Rb2CaH4 (I4/mmm): theory against experiment

### Lattice constant a
| source | value | notes |
|---|---|---|
| expt. | 4.498 Å | 293 K, neutron powder diffraction |
| expt. | 4.507 Å | diffraction |
| DFT (PBEsol) | 4.438 Å | calculated |
| DFT (r2SCAN) | 4.484 Å | calculated |
| hybrid DFT (HSE06) | 4.497 Å | calculated |

### Volume
| source | value | notes |
|---|---|---|
| expt. | 21.43 Å³/atom | diffraction |
| expt. | 21.57 Å³/atom | diffraction |
| MACE-MPA-0+D3(BJ) (machine-learned potential) | 20.37 Å³/atom | calculated |
| DFT (PBEsol) | 20.52 Å³/atom | calculated |
| SevenNet-0 (machine-learned potential) | 21.5 Å³/atom | calculated |
| DFT (r2SCAN) | 21.2 Å³/atom | calculated |
| WC | 20.59 Å³/atom | calculated |
| BEEF-vdW | 22.21 Å³/atom | calculated |
| PET-MAD-S 1.6 (machine-learned potential) | 21.18 Å³/atom | calculated |
| hybrid DFT (HSE06) | 21.39 Å³/atom | calculated |
| rVV10 | 20.63 Å³/atom | calculated |
| DFT (PBE) | 21.58 Å³/atom | calculated |
| r²SCAN+rVV10 | 20.78 Å³/atom | calculated |

### Lattice constant c
| source | value | notes |
|---|---|---|
| expt. | 14.863 Å | diffraction |
| expt. | 14.829 Å | diffraction |
| DFT (PBEsol) | 14.58 Å | calculated |
| hybrid DFT (HSE06) | 14.8 Å | calculated |
| DFT (r2SCAN) | 14.78 Å | calculated |